{"compound": "Ta₂Pd", "space_group": "P4/nmm, no. 129", "system": "under 2 GPa pressure", "method": "r²SCAN", "remark": "without LO-TO splitting", "maximum zone-center phonon frequency (no LO-TO splitting) [cm^-1]": 194}
{"compound": "CoPdAs", "space_group": "F4̄3m, no. 216", "system": "with the lattice vectors of RuPdAs", "method": "PBEsol", "minimum optical phonon frequency ω_min at the Γ point (imaginary modes negative) [cm^-1]": 169.5}
{"compound": "Y₆C₃Se₂S", "space_group": "C2/m, no. 12", "system": "(001) plane strained biaxially by +0.5%", "method": "r²SCAN", "remark": "without LO-TO splitting", "maximum zone-center phonon frequency (no LO-TO splitting) [cm^-1]": 457}
{"compound": "Al₂C", "space_group": "P3̄m1, no. 164", "method": "RPA@r2SCAN", "ΔHf [eV atom⁻¹]": -0.13}
{"compound": "ordered ScAl₀.₅In₀.₅", "space_group": "Fm3̄m, no. 225", "method": "HISS", "elastic stiffness constant C44 [GPa]": 80.83, "Poisson's ratio νH in the Hill approximation": 0.309}
{"compound": "Ga2AlN2As", "space_group": "P3m1", "method": "HSE06", "DOS within ~0.2 eV of EF [states/eV per atom]": 0.091}
{"compound": "CuTlI₄", "space_group": "I4̄, no. 82", "method": "N12", "remark": "doubtful: it relaxed to a cell whose proportions differ from the given one's by over 8%", "electron band mass [m₀]": 0.84}
{"compound": "SrNiCuSi", "space_group": "P6̄m2, no. 187", "method": "r²SCAN", "atomic volume [A^3/atom]": 18.9}
{"compound": "Mo3Cu", "space_group": "Cmmm", "method": "PET-OMAD-S (machine-learned potential)", "atomic volume [A^3/atom]": 14.4}
{"compound": "CrB-type NbB", "space_group": "Cmcm", "system": "-1.6% biaxial strain in the (001) plane", "method": "PBEsol", "minimum optical phonon frequency ω_min at the Γ point (imaginary modes negative) [cm^-1]": 231.8}
{"compound": "PbSi₂CGe₂", "space_group": "P3m1, no. 156", "system": "(112̄0) plane strained biaxially by +3%", "method": "r2SCAN+rVV10", "DOS within ~0.2 eV of EF [states/eV per atom]": 0.060, "strain-induced change in total energy [meV per atom]": 20.51, "average in-plane stress (tensile positive) [GPa]": 5.189}
{"compound": "ordered Ta₀.₅Nb₀.₅Ru₃", "space_group": "P4/mmm, no. 123", "method": "HSE06", "theoretical band gap [eV]": 0.00}
{"compound": "Cu₃Ag", "space_group": "I4/mmm, no. 139", "method": "WC", "DOS within ~0.2 eV of EF [states/eV per atom]": 0.282, "⟨vF⟩ [10⁵ m/s]": 11.30}
{"compound": "LaCuAlSi2", "space_group": "I-4m2", "method": "r2SCAN+SOC", "DOS within ~0.2 eV of EF [states/eV per atom]": 0.397}
{"compound": "ordered Cd₀.₅Zn₀.₅S", "space_group": "R3m, no. 160", "system": "+3% shear, axes [0001] and [112̄0]", "method": "PET-OMat-S (machine-learned potential)", "strain-induced change in total energy [meV per atom]": 1.308, "shearing stress [GPa]": 0.599}
{"compound": "VCo", "space_group": "Pm3̄m, no. 221", "method": "LDA", "DOS within ~0.2 eV of EF [states/eV per atom]": 1.573, "⟨vF⟩ [10⁵ m/s]": 2.405, "spin polarization near EF [%]": 24.65, "maximum atom-resolved spin moment [Bohr magnetons]": 0.980}
{"compound": "ZrPtS₂Se₂", "space_group": "C2/m, no. 12", "method": "LDA", "ΔHf [eV atom⁻¹]": -0.95}
{"compound": "RbBiS2", "space_group": "R3m", "method": "r²SCAN", "theoretical band gap [eV]": 1.64, "experiment": "RbBiS2 (R-3m): band gap 1.36 eV (300 K, thermal gap)"}
{"compound": "V₂Pd₅Pt", "space_group": "I4/mmm, no. 139", "method": "PBEsol", "remark": "not the ground state", "incompressibility [GPa]": 223}
{"compound": "ordered Cs₀.₂₅Rb₀.₅K₀.₂₅H", "space_group": "Cmmm, no. 65", "method": "PBEsol", "electron band mass [m₀]": 0.48}
{"compound": "FeNi₄", "space_group": "Immm, no. 71", "system": "(100) in-plane biaxial strain of +3%, no out-of-plane cell relaxation", "method": "PBEsol", "DOS within ~0.2 eV of EF [states/eV per atom]": 1.224, "spin polarization near EF [%]": -72.66, "maximum atom-resolved spin moment [Bohr magnetons]": 2.768, "strain-induced change in total energy [meV per atom]": 29.06, "average in-plane stress (tensile positive) [GPa]": 13.60}
{"compound": "Pt₂GeO₆", "space_group": "C2/m, no. 12", "method": "HSE06", "theoretical smallest direct gap [eV]": 3.624}
{"compound": "10H-SiC", "space_group": "P3m1", "system": "+1% uniaxial strain along [0001]", "method": "HSE06", "theoretical band gap [eV]": 2.89, "experiment": "unstrained SiC (α, P63mc): band gap 3.02 eV (indirect)"}
{"compound": "ordered Sn₀.₅Ge₀.₅S₂", "space_group": "I4̄, no. 82", "system": "(100) plane strained biaxially by +3%", "method": "HSE06", "c-axis lattice parameter [Å]": 9.674, "density ρ [g/cm3]": 3.118, "average distance from each atom to its closest neighbor [Å]": 2.258, "min. S–1NN distance [Å]": 2.222, "longest S–neighbour distance in the first coordination sphere [Å]": 2.424}